Calculated properties

Compound, Space group, lab value, Theory, Volume [Å³ per atom]
LiO8Se2Y, "I-4, no. 82", -, r2SCAN meta-GGA, 11.6
Eu3Tl2, "P4/mbm, no. 127", -, r2SCAN+rVV10, 32.9
AsSc2Te, "R-3m, no. 166", -, r2SCAN meta-GGA, 22.9
NiS2O6F2, P-3, -, r2SCAN+U, 13.3
Sc6NiTe2, P-62m, -, r2SCAN+rVV10, 21.4
weberite-type Ag2CrF7Ni, "Imma, no. 74", -, r2SCAN+U, 13.1
BaCl2F2Sn, "P4mm, no. 99", -, HSE06 hybrid DFT, 21.7
Ag16Be7NiGe8S32, C2, -, r2SCAN meta-GGA, 19.9
Ca2Co3O8, "R-3m, no. 166", -, r2SCAN meta-GGA, 11.1
OsPdSb6, "C2/m, no. 12", -, r2SCAN+rVV10, 25.5
MgOs4Ta3, "I4/mmm, no. 139", -, r2SCAN meta-GGA, 15.6
H6MgRu2Zr, "Fm-3m, no. 225", -, r2SCAN meta-GGA, 8.6
Al16CoGa8In7O48, "C2, no. 5", -, r2SCAN meta-GGA, 11.5
NbMn2P12, C2/c, -, r2SCAN+rVV10, 14.8
Bi4Sr3Zn2, "C2/m, no. 12", -, r2SCAN+rVV10, 31.2
S3Zr, "P21/m, no. 11", -, r2SCAN+D4, 21.1
As3NaZn4, "R-3m, no. 166", "volume = 20.61 Å³/atom (200 K, diffraction)", r2SCAN meta-GGA, 20.2
CeCoGe, "P4/nmm, no. 129", volume = 19.90 Å³/atom (diffraction), r2SCAN meta-GGA, 19.6
O4PtV, "Cmmm, no. 65", -, HSE06 hybrid DFT, 10.2
pyrochlore Ca2Nb2O7, -, volume = 12.56 Å³/atom (diffraction), r2SCAN+rVV10, 12.8
Ag2HgS4Si, "I-42m, no. 121", -, r2SCAN meta-GGA, 22.4
GaAlSe3, Cc, -, r2SCAN+rVV10, 24.6
Ge2O6Zr, "P-31m, no. 162", -, HSEsol, 10.2
kesterite Cu2SiTe4Zn, -, -, HSE06 hybrid DFT, 26.9